PET-OMat-S (machine-learned potential) gives Ga2HfPt4Y (P-6m2) a shear modulus (Hill average) of 50.41 GPa, a Young's modulus (Hill average) of 135.7 GPa, an elastic constant C11 of 229.6 GPa, an elastic constant C12 of 131.6 GPa, an elastic constant C13 of 97.08 GPa and an elastic constant C33 of 219.1 GPa.
rev-vdW-DF2 predicts that C2MoSiW2 (Cm) has a volume of 12.0 Å³/atom.
DFT-r2SCAN predicts that Sr4Ti3O10 (I4/mmm) (-0.5% biaxial strain in the (001) plane) has a volume of 12.5 Å³/atom.
DFT-PBEsol predicts that Mo2Si4TaTi (Pmm2) has a lowest optical phonon at the zone centre (negative if imaginary) of 81.37 cm⁻¹.
DFT-r2SCAN predicts that calcium titanate (R-3) has a formation energy of -3.43 eV/atom. When CaTiO3 (Pnma) is measured, the formation enthalpy is -1661 kJ/mol (298 K, Kubaschewski's thermochemical tables).
N12 predicts that AlCo2La2Si (P4mm) has a volume of 19.8 Å³/atom.
DFT-r2SCAN gives Si3Sn (P3m1) a volume of 23.5 Å³/atom.
DFT-PBEsol gives Ag3CrS4 (P-43m) a bulk modulus of 29 GPa.
PET-MAD-S 1.6 (machine-learned potential) predicts that Zn3Se2Te (Imm2) has a bulk modulus of 55 GPa.
SCAN+rVV10 predicts that ClCs2I4K3 (Immm) has a hole mass (harmonic mean over directions) of 1.830 m_e.
PET-OMat-S+D3(BJ) (machine-learned potential) gives BeHgS5Zn3 (R3m) (remark: without LO-TO splitting) a highest zone-center phonon frequency of 605 cm-1.
SevenNet-0 (machine-learned potential) gives GaIn3P2Sb2 (R3m) ((0001) in-plane biaxial strain of +1.2%) a lowest optical phonon at the zone centre (negative if imaginary) of 30.67 cm⁻¹.
PBEsol+D3 predicts that H3LiOS (C2/m) (remark: doubtful: the cell and its end members may not have kept one structure) has an energy of mixing from LiH3O2 and LiH3S2 in the C2/m structure of 66.91 meV/atom.
DFT-PBEsol gives B2NRh2Sr (I4/mmm) (at 10 GPa) a lowest optical phonon at the zone centre (negative if imaginary) of 137.9 cm⁻¹.
PBEsol+SOC predicts that GePbSe2 (P4/nmm) (at the lattice parameters of PbSnSe2) has a computed smallest direct gap of 0.293 eV.
DFT-PBEsol predicts that CuNiScY (F-43m) has a formation energy of -0.31 eV/atom.